Experimentally, unstrained Mn3Ge (Pm-3m) has an ordered moment of 0.87 μB (powder, for Mn, saturation magnetisation per Mn). DFT (PBEsol) predicts that Cu3Au-type Mn3Ge ((111) plane strained biaxially by +0.8%) has a density of states within about 0.2 eV of the Fermi level of 1.148 states/eV per atom, a mean Fermi velocity of 1.840 10⁵ m/s, a spin polarisation near the Fermi level of 60.03 %, a largest spin moment on one atom of 1.687 μB, an energy relative to the unstrained cell of 1.855 meV/atom and a mean in-plane stress, positive in tension of 3.352 GPa. r2SCAN+rVV10 gives Ta8Ge (I4/mmm) (cell parameters taken from Ta8Sn) a density of states within about 0.2 eV of the Fermi level of 0.890 states/eV per atom. DFT (r2SCAN) gives PtAlMn2 (P4/mmm) (remark: not the ground state) a density of states within about 0.2 eV of the Fermi level of 0.329 states/eV per atom, a mean Fermi velocity of 5.229 10⁵ m/s, a spin polarisation near the Fermi level of -38.60 %, a shear modulus (Hill average) of 74.77 GPa, a Young's modulus (Hill average) of 192.0 GPa and an elastic constant C11 of 198.6 GPa. DFT (PBEsol) predicts that Sn3Ge2Si3 (P3m1) (at 2 GPa) has a density of states within about 0.2 eV of the Fermi level of 0.185 states/eV per atom. DFT (PBEsol) gives HgCdSe2 (P4/mmm) a density of states within about 0.2 eV of the Fermi level of 0.341 states/eV per atom, a mean Fermi velocity of 6.161 10⁵ m/s, a shear modulus (Hill average) of 26.83 GPa, a Young's modulus (Hill average) of 71.57 GPa, an elastic constant C11 of 105.5 GPa and an elastic constant C12 of 59.53 GPa. DFT (LDA) gives Al5Ni2RuCo2 (P4mm) a density of states within about 0.2 eV of the Fermi level of 0.498 states/eV per atom, a spin polarisation near the Fermi level of 1.87 % and a largest spin moment on one atom of 0.117 μB. optB88-vdW predicts that AgRuTaO6 (P312) has a density of states within about 0.2 eV of the Fermi level of 0.512 states/eV per atom, a spin polarisation near the Fermi level of 10.26 % and a largest spin moment on one atom of 0.945 μB. DFT (LDA) predicts that Sn2TiS6 (R-3) has a density of states within about 0.2 eV of the Fermi level of 0.153 states/eV per atom. DFT (r2SCAN) predicts that Ge2ZnS2Te (P-3m1) has a density of states within about 0.2 eV of the Fermi level of 0.029 states/eV per atom. LDA+SOC predicts that LiNi5P (P4/mmm) (uniaxial strain ∥ [110]: +4.5%) has a density of states within about 0.2 eV of the Fermi level of 1.170 states/eV per atom and a largest spin moment on one atom of 0.003 μB. OFR2 predicts that GaYGe (P63/mmc) (cell parameters taken from YSiGe) (remark: doubtful) has a density of states within about 0.2 eV of the Fermi level of 0.305 states/eV per atom. DFT (r2SCAN) gives Ni2KSb2P2 (Immm) (under +1.5% shear between [010] and [001]) a density of states within about 0.2 eV of the Fermi level of 0.407 states/eV per atom, an energy relative to the unstrained cell of 0.349 meV/atom and a shear stress of 0.299 GPa.